Calculated properties

Compound  Symmetry  System  experimental value  Theory  Remark  Result
tetragonal AlB₄N₅  I4̄, No. 82  substitutional Pb impurity at the Al site, 1 out of 4  -  DFT (PBEsol)  -  total magnetization of the cell 0.999 Bohr magnetons; maximum site-projected spin moment 0.190 Bohr magnetons
orthorhombic Pd₅NiGeSi₂(0 1 0)  Amm2, No. 38  film 5.6 angstroms in thickness  -  r2SCAN meta-GGA  -  work function Φ 4.67 eV
trigonal Ta₂N  P3̄1m, No. 162  substitutional Na impurity at the Ta site, 1 out of 18  -  SevenNet-0 (machine-learned potential)  -  energy of substitution 2.23 eV
Ba₂CaTeO₆  -  (110) slab, ≈12 Å thick, O → S substitution at the outermost O sites  -  HISS+SOC  -  calculated E_gap 2.05 eV
NbWMo  -  (110) film, about 8 Å thick ({10-10} on the underlying hexagonal axes)  -  DFT (PBEsol)  -  work function Φ 4.08 eV
monoclinic TaPtSe₃Te  Cm, No. 8  two-dimensional structure, number of layers: 3  -  MS0  -  average DOS within approximately ±0.2 eV of the Fermi level 0.528 states/eV per atom
orthorhombic MgNiIn(1 0 0)  Pnma, No. 62  film 17.0 angstroms in thickness  -  r2SCAN meta-GGA  -  surface energy per unit area 1.19 J m-2
cubic BaSiF₆(1 1 0)  Fm3̄m, No. 225  film 15.1 angstroms in thickness  -  HSE12+SOC  -  CBM depth below vacuum 1.84 eV
tetragonal MgPt₂In(1 0 0)  I4/mmm, No. 139  film 4.2 angstroms in thickness  -  DFT (PBEsol)  -  surface energy per unit area 1.34 J m-2
trigonal Nb₂Sn₂S₇Se  P3m1, No. 156  neutral S vacancy (site 6 of 7), 36 atoms per supercell, pure elements as reference  -  HSE06+D3(BJ)  doubtful: it includes the strain energy of another functional's geometry  formation energy 2.50 eV
tetragonal Nb₈Ni  I4/mmm, No. 139  -  -  PET-OMat-S (machine-learned potential)  -  c44 30.85 GPa; ν_VRH 0.400; longitudinal sound velocity vl (polycrystalline) 5.225 km/s; polycrystalline transverse sound velocity 2.136 km/s; θD^el 277.1 K
PdZrWSe6  Cm  -  -  r2SCAN+D3(BJ)  -  formation energy -0.72 eV per atom
monoclinic Rb₄CdZnSn₂  C2/m, No. 12  -  -  HSE06 hybrid DFT  -  calculated largest spacing between adjacent energy levels near the Fermi level 0.634 eV; calculated occupied-unoccupied gap 0.634 eV
tetragonal Sc₅RuNi₂  I4/mcm, No. 140  neutral B interstitial defect, 32-atom supercell  -  DFT (PBEsol)  -  average DOS within approximately ±0.4 eV of the Fermi level 0.903 states/eV per atom
Fe₃Pt₂  -  (001) slab, film thickness ~9 Å, {100}-oriented with respect to the parent cubic axes, Mn in place of the outermost Fe  -  PBEsol+DMFT  -  largest screened d-shell local moment in the paramagnetic phase 3.911 Bohr magnetons; largest instantaneous d-electron local moment 3.999 Bohr magnetons
monoclinic NbAs₂  C2/m, No. 12  substitutional Zn impurity at the As site (8-fold site), 1 out of 24  -  MACE-MPA-0 (machine-learned potential)  -  energy of substitution 1.71 eV
tetragonal Ca₂SF₂  I4/mmm, No. 139  -  -  DFT (PBEsol)  doubtful: it relaxed to a cell whose proportions differ from the given one's by over 8%  cell volume per atom 16.2 Å³ per atom
A15 Cr₃Ge  -  substitutional Fe impurity at the Ge site, 1 out of 8  -  SevenNet-l3i5 (machine-learned potential)  -  energy of substitution 0.86 eV
tetragonal InBi  P4/nmm, No. 129  -  volume = 29.88 Å³/atom (diffraction)  rVV10  -  cell volume per atom 32.1 Å³ per atom
Li2TlCl3  -  (010) film, about 8 Å thick (on the ordered crystal's own axes), with In for the outermost Tl  -  r2SCAN meta-GGA  -  E_vac − E_VBM 6.55 eV
orthorhombic TiTaRuCo  Pmmm, No. 47  -  -  r2SCAN meta-GGA  -  average DOS within approximately ±0.4 eV of the Fermi level 0.487 states/eV per atom; degree of spin polarisation around EF 46.62 %; maximum site-projected spin moment 1.627 Bohr magnetons
rhombohedral Sc₄Pd₂AuIn(112̄0)  R3̄m, No. 166  film 9.5 angstroms in thickness  -  MACE-MPA-0 (machine-learned potential)  -  surface energy per unit area 0.93 J m-2
monoclinic In₃Ga₂AlN₆  P2, No. 3  substitutional O impurity at the N site (next to 2 Ga and 2 In), 1 out of 12  -  HSE06 hybrid DFT  doubtful: it includes the strain energy of another functional's geometry  energy of substitution -1.51 eV
tetragonal Ta₂WC₃(0 0 1)  I4/mmm, No. 139  film 19.8 angstroms in thickness  -  DFT (PBEsol)  -  average DOS within approximately ±0.2 eV of the Fermi level 0.370 states/eV per atom
Zr2TiS3Se3  R3  -  -  TASK  -  median optical excitation energy 3.620 eV
triclinic TlC₄O₂F₂  P1̄, No. 2  -  -  r2SCAN meta-GGA  -  calculated largest spacing between adjacent energy levels near the Fermi level 3.153 eV; calculated occupied-unoccupied gap 3.153 eV
orthorhombic CaRhBi  Pnma, No. 62  -  -  HSEsol  -  calculated E_gap 0.00 eV
tetragonal YPd₂Sn₂  P4/nmm, No. 129  -  -  r2SCAN+SOC  -  average DOS within approximately ±0.2 eV of the Fermi level 0.492 states/eV per atom
orthorhombic BaZn₅  Cmcm, No. 63  substitutional Ga impurity at the Zn site (site 2 of 3), 1 out of 20  -  MS-PBEl  doubtful: it includes the strain energy of another functional's geometry  energy of substitution -0.20 eV
orthorhombic Cd₂Hg₃S₃Se₂  Imm2, No. 44  -  -  PET-MAD-S 1.6 (machine-learned potential)  without LO-TO splitting  highest optical phonon frequency at Γ 254 1/cm
Hf5Co4Pd  P4/mmm  -  -  DFT (PBEsol)  -  bulk modulus B0 163 GPa
tetragonal CaTaIr(1 0 0)  P4/nmm, No. 129  film 4.5 angstroms in thickness  -  r2SCAN meta-GGA  -  surface energy per unit area 1.50 J m-2